Ta4As3P in C2
functional: PET-OMat-S (machine-learned potential)
G_VRH: 99.89 GPa
VRH-averaged elastic modulus E: 253.1 GPa
frequency of the highest optical mode at Γ in the computed cell: 357.3 1/cm
energy relative to the composition-weighted average of TaAs and TaP in their I41md forms: 11.92 meV per atom
VRH Poisson's ratio: 0.267
speed of sound (longitudinal, polycrystalline): 5.154 km s⁻¹

PtNi3Al4 in Cmmm
functional: PET-OMat-S (machine-learned potential)
G_VRH: 58.58 GPa
VRH-averaged elastic modulus E: 157.0 GPa
VRH Poisson's ratio: 0.340
speed of sound (longitudinal, polycrystalline): 5.561 km s⁻¹
speed of sound (shear waves, polycrystal): 2.737 km s⁻¹
ΘD (elastic): 392.0 K

MgZnO2 in P3m1
functional: DFT (PBE)
G_VRH: 44.47 GPa
VRH-averaged elastic modulus E: 118.9 GPa
elastic stiffness constant C11: 188.9 GPa
elastic stiffness constant C12: 99.90 GPa
elastic stiffness constant C13: 86.63 GPa
elastic stiffness constant C33: 169.3 GPa

Be2Br3Cl in Cm
functional: PET-OMAD-S+D3(BJ) (machine-learned potential)
G_VRH: 7.98 GPa
VRH-averaged elastic modulus E: 19.83 GPa
frequency of the highest optical mode at Γ in the computed cell: 635.5 1/cm
energy relative to the composition-weighted average of BeBr2 and BeCl2 in their Ibam forms: 1.776 meV per atom
VRH Poisson's ratio: 0.243

TiCuAl2 in P4/mmm
functional: PET-MAD-S 1.6 (machine-learned potential)
G_VRH: 68.99 GPa
VRH-averaged elastic modulus E: 173.3 GPa
elastic stiffness constant C11: 196.4 GPa
elastic stiffness constant C12: 54.28 GPa
elastic stiffness constant C13: 100.4 GPa
elastic stiffness constant C33: 162.6 GPa

Mg4SnGeSi2N8 in P1
functional: PET-MAD-S 1.6 (machine-learned potential)
G_VRH: 91.80 GPa
VRH-averaged elastic modulus E: 230.3 GPa
frequency of the highest optical mode at Γ in the computed cell: 858.6 1/cm
energy relative to the composition-weighted average of Mg2GeSiN4 and Mg2SnSiN4 in their Pc forms: 1.642 meV per atom

CsNaF2 in R-3m
functional: DFT (PBE)
G_VRH: 10.16 GPa
VRH-averaged elastic modulus E: 27.15 GPa
elastic stiffness constant C11: 38.01 GPa
elastic stiffness constant C12: 25.56 GPa
elastic stiffness constant C13: 17.31 GPa

Si3As4 in P-43m
functional: PET-OMAD-S (machine-learned potential)
G_VRH: 41.19 GPa
VRH-averaged elastic modulus E: 101.0 GPa
elastic stiffness constant C11: 100.2 GPa
elastic stiffness constant C12: 42.01 GPa
elastic stiffness constant C44: 51.99 GPa
VRH Poisson's ratio: 0.226

AlGaAs2 in P4/mmm
functional: GFN1-xTB (tight binding)
G_VRH: 27.34 GPa
VRH-averaged elastic modulus E: 73.50 GPa
energy relative to the composition-weighted average of AlAs and GaAs in their Fm-3m forms: -15.84 meV per atom

Ga2Sc5InN8 in P1
functional: PET-MAD-S 1.6+D3(BJ) (machine-learned potential)
G_VRH: 59.40 GPa
VRH-averaged elastic modulus E: 156.4 GPa
frequency of the highest optical mode at Γ in the computed cell: 677.4 1/cm

Mg3CdZn4O8 in P3m1
functional: MACE-MPA-0 (machine-learned potential)
G_VRH: 36.11 GPa
VRH-averaged elastic modulus E: 97.98 GPa
elastic stiffness constant C11: 167.0 GPa
elastic stiffness constant C12: 94.79 GPa
elastic stiffness constant C13: 83.80 GPa
elastic stiffness constant C33: 165.6 GPa

In4GaP2Sb3 in Cm
functional: PET-OMAD-S (machine-learned potential)
G_VRH: 22.75 GPa
VRH-averaged elastic modulus E: 59.28 GPa
frequency of the highest optical mode at Γ in the computed cell: 321.6 1/cm
VRH Poisson's ratio: 0.303
empirically estimated Vickers hardness: 3.436 GPa
speed of sound (longitudinal, polycrystalline): 3.854 km s⁻¹

MgCdZn2O4 in Pm
functional: DFT (PBEsol)
G_VRH: 32.92 GPa
VRH-averaged elastic modulus E: 90.86 GPa

Ga2TeSe in Cm
functional: MACE-MPA-0+D3(BJ) (machine-learned potential)
G_VRH: 14.75 GPa
VRH-averaged elastic modulus E: 37.75 GPa

Co2Ni3Cu in Cm
functional: MACE-MPA-0 (machine-learned potential)
G_VRH: 84.78 GPa
VRH-averaged elastic modulus E: 220.4 GPa
frequency of the highest optical mode at Γ in the computed cell: 268.7 1/cm
energy relative to the composition-weighted average of Co5Cu and Ni5Cu in their Cm forms: -8.259 meV per atom
VRH Poisson's ratio: 0.300
speed of sound (longitudinal, polycrystalline): 5.770 km s⁻¹

Sn3SiGe2O12 in P2
functional: rigid-ion Morse (force field)
remark: doubtful: it relaxed to a cell whose proportions differ from the given one's by over 8%
G_VRH: 12.02 GPa
VRH-averaged elastic modulus E: 27.28 GPa
frequency of the highest optical mode at Γ in the computed cell: 1023 1/cm
energy relative to the composition-weighted average of SnSiO4 and SnGeO4 in their P2 forms: 2.445 meV per atom
VRH Poisson's ratio: 0.135
speed of sound (longitudinal, polycrystalline): 2.799 km s⁻¹

Al3GaN2P2 in P3m1
functional: DFT (PBEsol)
G_VRH: 52.30 GPa
VRH-averaged elastic modulus E: 136.0 GPa
elastic stiffness constant C11: 173.0 GPa
elastic stiffness constant C12: 81.66 GPa
elastic stiffness constant C13: 67.17 GPa
elastic stiffness constant C33: 251.0 GPa

cubic SrTiO3
functional: DFT (PBEsol)
G_VRH: 117.6 GPa
VRH-averaged elastic modulus E: 291.3 GPa
elastic stiffness constant C11: 350.1 GPa
elastic stiffness constant C12: 103.7 GPa
elastic stiffness constant C44: 114.0 GPa
VRH Poisson's ratio: 0.239
measured: shear modulus 115 GPa, Young's modulus 285 GPa, C11 318.1 GPa (cubic, single crystal), C12 102.5 GPa (cubic, single crystal), C44 123.6 GPa (cubic, single crystal), Poisson's ratio 0.23

In3PAsSb in Cm
functional: PET-OMAD-S (machine-learned potential)
G_VRH: 24.12 GPa
VRH-averaged elastic modulus E: 62.72 GPa
VRH Poisson's ratio: 0.300
empirically estimated Vickers hardness: 3.643 GPa
speed of sound (longitudinal, polycrystalline): 3.942 km s⁻¹
speed of sound (shear waves, polycrystal): 2.107 km s⁻¹

YGaSc3InN6 in Cm
functional: PET-OMAD-S (machine-learned potential)
G_VRH: 95.30 GPa
VRH-averaged elastic modulus E: 242.4 GPa
frequency of the highest optical mode at Γ in the computed cell: 632.4 1/cm
energy relative to the composition-weighted average of Y2Sc3InN6 and Ga2Sc3InN6 in their Cm forms: 4.624 meV per atom
VRH Poisson's ratio: 0.272
speed of sound (longitudinal, polycrystalline): 7.226 km s⁻¹

WMoS2Se2 in Pm
functional: rVV10
G_VRH: 34.40 GPa
VRH-averaged elastic modulus E: 85.14 GPa
VRH Poisson's ratio: 0.238

Hf3ZrNb4N8 in P-6m2
functional: PET-MAD-S 1.6 (machine-learned potential)
G_VRH: 179.7 GPa
VRH-averaged elastic modulus E: 430.6 GPa
elastic stiffness constant C11: 485.6 GPa
elastic stiffness constant C12: 140.2 GPa
elastic stiffness constant C13: 83.76 GPa
elastic stiffness constant C33: 553.1 GPa

BeGeAsP in Pm
functional: PET-OMat-S (machine-learned potential)
G_VRH: 49.85 GPa
VRH-averaged elastic modulus E: 121.3 GPa
frequency of the highest optical mode at Γ in the computed cell: 552.2 1/cm
energy relative to the composition-weighted average of BeGeAs2 and BeGeP2 in their R3m forms: 9.151 meV per atom

Cd2AsI in P3m1
functional: DFT (LDA)
remark: doubtful
G_VRH: 6.50 GPa
VRH-averaged elastic modulus E: 18.27 GPa
elastic stiffness constant C11: 59.62 GPa
elastic stiffness constant C12: 47.00 GPa
elastic stiffness constant C13: 12.66 GPa
elastic stiffness constant C33: 41.67 GPa

SnSi3Ge4 in P-43m
functional: PET-OMAD-S (machine-learned potential)
G_VRH: 33.80 GPa
VRH-averaged elastic modulus E: 86.89 GPa
energy relative to the composition-weighted average of SiGe and SnGe in their F-43m forms: 33.86 meV per atom
VRH Poisson's ratio: 0.285
empirically estimated Vickers hardness: 5.104 GPa
speed of sound (longitudinal, polycrystalline): 5.011 km s⁻¹

SnSi2Ge3 in Imm2
functional: PET-OMAD-S (machine-learned potential)
G_VRH: 34.13 GPa
VRH-averaged elastic modulus E: 87.43 GPa
VRH Poisson's ratio: 0.281
empirically estimated Vickers hardness: 5.154 GPa
speed of sound (longitudinal, polycrystalline): 4.905 km s⁻¹
speed of sound (shear waves, polycrystal): 2.708 km s⁻¹

TaAs in I41md
functional: r²SCAN+D3(BJ)
G_VRH: 111.9 GPa
VRH-averaged elastic modulus E: 281.7 GPa
elastic stiffness constant C11: 337.7 GPa
elastic stiffness constant C12: 153.5 GPa
elastic stiffness constant C13: 123.9 GPa
elastic stiffness constant C33: 282.9 GPa

CuAgBr2 in P-4m2
functional: PET-MAD-S 1.6 (machine-learned potential)
G_VRH: 3.35 GPa
VRH-averaged elastic modulus E: 9.79 GPa
VRH Poisson's ratio: 0.459
speed of sound (longitudinal, polycrystalline): 2.903 km s⁻¹
speed of sound (shear waves, polycrystal): 0.798 km s⁻¹
ΘD (elastic): 91.37 K

AgCu6 in C2/m
functional: EAM (force field)
G_VRH: 41.57 GPa
VRH-averaged elastic modulus E: 113.6 GPa
VRH Poisson's ratio: 0.366
speed of sound (longitudinal, polycrystalline): 4.637 km s⁻¹
speed of sound (shear waves, polycrystal): 2.132 km s⁻¹
ΘD (elastic): 306.6 K

Cs2AgInBrCl5 in I4mm
functional: DFT (PBEsol)
G_VRH: 11.80 GPa
VRH-averaged elastic modulus E: 31.44 GPa
frequency of the highest optical mode at Γ in the computed cell: 264.7 1/cm
energy relative to the composition-weighted average of Cs2AgInCl6 and Cs2AgInBr6 in their Fm-3m forms: 3.393 meV per atom

zinc-blende CdS in F-43m
functional: DFT (PBE)
G_VRH: 18.38 GPa
VRH-averaged elastic modulus E: 50.25 GPa
elastic stiffness constant C11: 75.66 GPa
elastic stiffness constant C12: 56.41 GPa
elastic stiffness constant C44: 28.31 GPa
VRH Poisson's ratio: 0.367
measured: CdS (P63mc): Young's modulus 45 GPa, Poisson's ratio 0.364 (isotropic average of measured elastic constants); CdS (hexagonal, P63mc): shear modulus 15 GPa (293 K, polycrystal average from single-crystal data)

In3Ga2As3Sb2 in R3m
functional: DFT (PBEsol)
G_VRH: 25.64 GPa
VRH-averaged elastic modulus E: 66.18 GPa
elastic stiffness constant C11: 89.81 GPa
elastic stiffness constant C12: 36.32 GPa
elastic stiffness constant C13: 29.85 GPa
elastic stiffness constant C33: 102.5 GPa